{"compound": "Nb4TiMo3", "space_group": "P4/mmm", "method": "r2SCAN+SOC", "volume [Å³ per atom]": 17}
{"compound": "RbLi2Sb", "space_group": "Fm-3m", "method": "SevenNet-l3i5 (machine-learned potential)", "volume [Å³ per atom]": 26}
{"compound": "Be2CdZn2S5", "space_group": "R3m", "system": "P = 8 GPa", "method": "mBEEF", "volume [Å³ per atom]": 17}
{"compound": "Sc2PS", "space_group": "P4/mmm", "method": "PET-OMAD-S (machine-learned potential)", "volume [Å³ per atom]": 18}
{"compound": "BaNi2Ge2", "space_group": "Fmmm", "method": "PET-OMat-S (machine-learned potential)", "volume [Å³ per atom]": 21}
{"compound": "Cs3RbNa2Sb2", "space_group": "P3m1", "method": "SG4", "volume [Å³ per atom]": 43}
{"compound": "MoPd4", "space_group": "I4/m", "system": "(001) in-plane biaxial strain of +3%", "method": "DFT (PBEsol)", "volume [Å³ per atom]": 15}
{"compound": "Y2ScRh3", "space_group": "P4/mmm", "method": "hybrid DFT (HSE06)", "volume [Å³ per atom]": 19}
{"compound": "LaPtZn", "space_group": "P-6m2", "method": "DFT-LDA", "volume [Å³ per atom]": 21}
{"compound": "La4Ag3Zn", "space_group": "P4/mmm", "method": "DFT (r2SCAN)", "volume [Å³ per atom]": 27}
{"compound": "YAg2Si2", "space_group": "Fmmm", "method": "DFT (PBEsol)", "volume [Å³ per atom]": 18}
{"compound": "In5N2AsSb2", "space_group": "Cm", "method": "DFT-LDA", "volume [Å³ per atom]": 24}
{"compound": "InNbO4", "space_group": "F-43m", "method": "hybrid DFT (HSE06)", "volume [Å³ per atom]": 29, "experiment": "InNbO4 (P2/c): volume = 11.96 Å³/atom (diffraction)"}
{"compound": "monoclinic Cu2SiS3", "space_group": "Cc", "system": "+1.2% uniaxial strain along [001]", "method": "DFT (r2SCAN)", "volume [Å³ per atom]": 18}
{"compound": "HfTiSe2Te2", "space_group": "P2/m", "system": "[010] axis strained uniaxially by -1%", "method": "rVV10", "volume [Å³ per atom]": 27}
{"compound": "V5RuGe2", "space_group": "P-4m2", "method": "hybrid DFT (HSE06)", "volume [Å³ per atom]": 13}
{"compound": "Ba2ScO3", "space_group": "Immm", "method": "MACE-MPA-0 (machine-learned potential)", "volume [Å³ per atom]": 20}
{"compound": "SrIrRhS6", "space_group": "P312", "method": "DFT-LDA", "volume [Å³ per atom]": 19}
{"compound": "LaBiScAlO6", "space_group": "R3", "method": "hybrid DFT (HSE06)", "volume [Å³ per atom]": 12}
{"compound": "KTaP2", "space_group": "I-42d", "method": "DFT (PBEsol)", "volume [Å³ per atom]": 30}
{"compound": "Ti2MoWS2Te6", "space_group": "Cm", "method": "r2SCAN+rVV10", "volume [Å³ per atom]": 25}
{"compound": "TiPtS3Se", "space_group": "P3m1", "system": "+0.8% biaxial strain in the (0001) plane", "method": "DFT-LDA", "volume [Å³ per atom]": 18}
{"compound": "BaPdO3", "space_group": "P63mc", "method": "DFT (r2SCAN)", "volume [Å³ per atom]": 15}
{"compound": "B1 InN", "system": "[111] axis strained uniaxially by +1%", "method": "DFT (r2SCAN)", "volume [Å³ per atom]": 13, "experiment": "unstrained InN (P63mc): volume = 15.39 Å³/atom (diffraction)"}
{"compound": "TaV2C2", "space_group": "Immm", "method": "vdW-DF3-opt2", "volume [Å³ per atom]": 11}
{"compound": "zinc-blende GaAs", "space_group": "F-43m", "system": "+3% uniaxial strain along [001]", "method": "WC", "volume [Å³ per atom]": 23, "experiment": "unstrained GaAs (F-43m): volume = 22.59 Å³/atom (diffraction)"}
{"compound": "AgInSiSe4", "space_group": "I-4", "method": "DFT (PBEsol)", "volume [Å³ per atom]": 25}
{"compound": "K3NaZn2Se4", "space_group": "Cm", "method": "DFT-LDA", "volume [Å³ per atom]": 26}
{"compound": "ordered In0.6Al0.4As", "space_group": "R3m", "method": "GFN1-xTB (tight binding)", "volume [Å³ per atom]": 25}
{"compound": "MgY3N", "space_group": "Pm-3m", "method": "HSEsol", "volume [Å³ per atom]": 23}
{"compound": "PbAs2Te4", "space_group": "R-3m", "method": "r2SCAN+rVV10", "volume [Å³ per atom]": 30}
{"compound": "Mg3ZnO4", "space_group": "Cmmm", "system": "+1% biaxial strain in the (001) plane", "method": "DFT (PBEsol)", "volume [Å³ per atom]": 10}